Calculated properties

| Compound | Symmetry | System | Functional | Result | lab value |
|---|---|---|---|---|---|
| Mo2S3 | P21/m | (100) in-plane biaxial strain of +2.4% | PET-OMat-S (machine-learned potential) | mean atomic volume 17.2 Å3/atom | unstrained Mo2S3 (P21/m): volume = 16.48 Å³/atom (diffraction) |
| Na2FeO3 | Cmc21 | - | vdW-DF2 | net magnetization 0.00 μB per atom | - |
| Cd2Hf | Fd-3m | - | PBEsol | mean atomic volume 20.2 Å3/atom | - |
| zinc-blende AlAs | - | - | GFN1-xTB (tight binding) | mean atomic volume 21.7 Å3/atom | volume = 22.67 Å³/atom (diffraction) |